[HSE06] tetragonal B2 Ir1 Ni1 Sr1 in #119: formation enthalpy = -0.43 eV/atom
[HLE17] MgZnSe2 in P3m1: hole effective mass (harmonic mean over directions) = 0.510 m_0
[rev-vdW-DF2] monoclinic Cl4 Po1 Te3 in #8 (remark: doubtful: it includes the strain energy of another functional's geometry): enthalpy of mixing ΔH_mix from the C2/m end members PoCl and TeCl = 0.897 meV/atom
[r2SCAN] rhombohedral N2 Si1 Zn1 in #160, at 10 GPa: volume = 10.0 Å3/atom
[HSE06+D3(BJ)] trigonal Pt1 S6 Sn1 Zr1 in #156: computed VBM–CBM gap = 1.02 eV
[r2SCAN] cubic Al2 C1 Y6 in #225, on the lattice of Y6Al2O: mean distance to the closest neighbouring atom = 2.589 Å, mean bond length between the C site and its 6 nearest neighbours = 2.362 Å
[SCAN] Mo2SnC in P-6m2: formation enthalpy = 0.24 eV/atom
[r2SCAN] rhombohedral Al1 H3 in #167: volume = 8.3 Å3/atom [lab value: Al1 H3 (Pnnm): volume = 9.52 Å³/atom (293 K, diffraction)]
[MACE-MPA-0 (machine-learned potential)] trigonal La1 Lu1 O6 Y2 in #156: lowest optical phonon frequency at Γ (imaginary shown as negative) = 61.61 cm⁻¹
[PBEsol] orthorhombic Al1 Nb1 O4 in #65 (remark: without LO-TO splitting): highest phonon wavenumber at q = 0 (without LO–TO splitting) = 819 cm⁻¹
[HSE06] cubic Hf1 Ir1 Mn1 Rh1 in #216: elastic stiffness coefficient c44 = 117.2 GPa, largest on-site spin moment = 4.344 Bohr magnetons, Poisson's ratio (Hill) = 0.319, polycrystalline P-wave velocity = 4.733 km s⁻¹, shear sound speed (polycrystalline) = 2.439 km s⁻¹, Debye temperature Θ_D from the average sound velocity = 323.6 K
[PBEsol] SrCaAsI in R3m: ε(0) = 12.4
[HSE06] orthorhombic Bi4 O4 Se3 in #38, -2.4% biaxial strain in the (010) plane (remark: without LO-TO splitting): highest phonon wavenumber at q = 0 (without LO–TO splitting) = 436 cm⁻¹
[r2SCAN] In3AlSb2As2 in C2 (remark: without LO-TO splitting): highest phonon wavenumber at q = 0 (without LO–TO splitting) = 331 cm⁻¹
[r2SCAN] cubic Ni1 P4 Pd3 Ru4 in #215: formation enthalpy = -0.53 eV/atom
[LDA] trigonal Al3 As2 Ga1 Sb2 in #156, +3.38% shear strain between [0001] and [11-20]: energy relative to the unstrained structure = 2.401 meV/atom, tangential stress = 0.903 GPa
[HSE06] rhombohedral Cd1 Se1 in #160, -3% uniaxial strain along [1-100], other dimensions held: computed direct band gap = 1.516 eV, energy relative to the unstrained structure = 6.093 meV/atom, uniaxial tensile stress (negative in compression) = -2.259 GPa [lab value: unstrained Cd1 Se1 (α, P63mc): band gap = 1.74 eV (298 K)]
[PBEsol+SOC] SnGeSi4 in P3m1: D(E) averaged from about 0.4 eV below to about 0.4 eV above E_F = 0.098 states/eV per atom
[HSE06] rhombohedral Hg3 Pb1 S5 Zn1 in #160: volume = 26.3 Å3/atom
[rev-vdW-DF2] Ti6In2N in Fm-3m: formation enthalpy = -0.60 eV/atom
[PBEsol] triclinic Al3 Ba2 Ga1 O8 in #1: m_e* = 0.42 m_0
[SCAN+rVV10] cubic Co1 Sn2 in #225: D(E) averaged from about 0.2 eV below to about 0.2 eV above E_F = 0.546 states/eV per atom, mean Fermi speed = 5.991 10⁵ m/s
[r2SCAN] SrScSb in P4/nmm: D(E) averaged from about 0.2 eV below to about 0.2 eV above E_F = 0.939 states/eV per atom, directionally averaged bare plasma frequency = 1.593 eV, intraband plasma energy for polarisation parallel to the basal plane = 1.596 eV, unscreened plasma frequency along c = 1.587 eV, product of resistivity and electron mean free path, averaged over directions = 36.91 10⁻¹⁶ Ω m², basal-plane ρλ = 34.13 10⁻¹⁶ Ω m²
[HSE06] RuCo3 in R-3m: volume = 12.3 Å3/atom
[LDA] Ag2HgSnSTe3 in Cm, at 2 GPa: volume = 28.6 Å3/atom
[r2SCAN] hexagonal N1 W1 in #186: density = 14.06 g cm⁻³, mean distance to the closest neighbouring atom = 1.992 Å, a = 2.898 Å, c-axis lattice parameter = 6.423 Å, shortest interatomic distance involving W = 1.992 Å [lab value: N1 W1 (hexagonal, P-6m2): density = 15940 kg/m³, or 15.94 g/cm³]
[r2SCAN] rock-salt BaTe in Fm-3m: m_e* = 0.38 m_0
[r2SCAN] monoclinic Cl5 F3 Pd2 in #8, -2.4% biaxial strain in the (001) plane: volume = 18.9 Å3/atom
[PBEsol] Na3TaS2Se2 in Fmm2: m_e* = 1.48 m_0
[PBEsol] tetragonal Ge2 Se8 Si1 Sn1 in #81: a = 5.823 Å, c-axis lattice parameter = 9.731 Å, density = 4.650 g cm⁻³, mean distance to the closest neighbouring atom = 2.349 Å
[r2SCAN] ScInAl2N4 in P2/m, at 6 GPa: a = 5.214 Å, lattice parameter b = 3.036 Å, c-axis lattice parameter = 5.292 Å, density = 5.662 g cm⁻³, mean distance to the closest neighbouring atom = 2.096 Å, min. Al–1NN distance = 2.052 Å
[HSE06] rhombohedral Au1 Cu1 F6 in #148, +4.5% shear strain between [0001] and [11-20] (remark: doubtful): computed direct band gap = 0.753 eV